First-principles data

- AsTe2 (R-3m): RPA@r2SCAN heat of formation 0.1 eV per atom
- Sc3Ni2Al (P4/mmm): hybrid DFT (HSE06) minimum optical phonon frequency ω_min at the Γ point (imaginary modes negative) 103.8 cm⁻¹
- PuIn2 (Fd-3m): DFT-PBEsol bulk modulus B 64 GPa
- Pb3SnS2Se2 (Pmm2): DFT (LDA) calculated E_gap 0.0 eV
- Ga5Al2Sb7 (I-4m2), ε_[001] = -1.2%, uniaxial: hybrid DFT (HSE06) calculated E_gap 1.0 eV
- Rb2CdZnF6 (Fm-3m): AM05 modulus of rigidity (Hill average) 28.82 GPa, modulus of elasticity (Hill average) 75.42 GPa, C11 114.0 GPa, C12 41.46 GPa, C44 24.70 GPa
- Ba2CaRuSe6 (I4/m), under biaxial strain of +1.2% in the (001) plane: DFT-PBEsol volume 27 Å3/atom
- 2H delafossite AgAlO2, under biaxial strain of +1.2% in the (11-20) plane: DFT (r2SCAN) volume 11 Å3/atom [expt.: unstrained AgAlO2 (P63/mmc): volume = 11.09 Å³/atom (diffraction)]
- HfWMn4 (P-3m1): DFT-PBEsol (remark: without LO-TO splitting) highest-frequency Γ mode without LO–TO splitting 323 cm⁻¹
- Nb4V2Mo3 (P-3m1), under biaxial strain of +2% in the (0001) plane: SevenNet-l3i5 (machine-learned potential) volume 17 Å3/atom
- HfAgZn2 (Fm-3m), fixed LaAgZn2 cell: v2-sregTM density of states N(E) averaged over approximately E_F ± 0.2 eV 0.523 states/eV per atom, mean Fermi velocity ⟨v_F⟩ 5.297 10⁵ m/s
- InGa2Al3P6 (R3): DFT (r2SCAN) harmonic mean of the directional hole effective masses 0.340 mₑ, modulus of rigidity (Hill average) 49.38 GPa, modulus of elasticity (Hill average) 124.3 GPa, C11 158.5 GPa, C12 57.64 GPa
- La2AsPO8 (I-4), ε_[100] = +1%, uniaxial: hybrid DFT (HSE06) volume 13 Å3/atom
- Au4Ag2Bi3 (C2/m), fixed Au4Ag2In3 cell: DFT (r2SCAN) calculated E_gap 0.0 eV
- Ir3Co2 (I4/mmm): PET-OMat-S (machine-learned potential) minimum optical phonon frequency ω_min at the Γ point (imaginary modes negative) 85.43 cm⁻¹
- Ir2CuAl4 (R-3m), under biaxial strain of +1% in the (0001) plane: rMS-RPBEl density of states N(E) averaged over approximately E_F ± 0.2 eV 0.244 states/eV per atom
- Al5Ga3N8 (C222), ε_[100] = +0.75%, uniaxial: TASK calculated E_gap 3.9 eV
- Pd5InSb (P4/mmm): DFT-PBEsol calculated E_gap 0.0 eV
- Nb2W7 (P-3m1): DFT (r2SCAN) heat of formation -0.1 eV per atom
- W2Mo2SeTe7 (Cm), +2% biaxial strain in the (100) plane, other dimensions held: hybrid DFT (HSE06) calculated E_gap 0.9 eV
- Ti2N2O (Cmc2_1): hybrid DFT (HSE06) calculated E_gap 3.3 eV
- Fe3Pt (Immm): PET-OMat-S (machine-learned potential) (remark: without LO-TO splitting) highest-frequency Γ mode without LO–TO splitting 266 cm⁻¹
- In2VF6 (C2/m): DFT-PBEsol reflectance (589 nm) 12.45 %, index of refraction at 589 nm 2.057, imaginary part of the refractive index at 589 nm 0.228, index of refraction at 193 nm 1.438, imaginary part of the refractive index at 193 nm 0.984
- V2MoS8 (Cmm2), at 0.5 GPa: r2SCAN+D3(BJ) longest S bond length in the first coordination shell 2.380 Å, relative volume change -2.305 %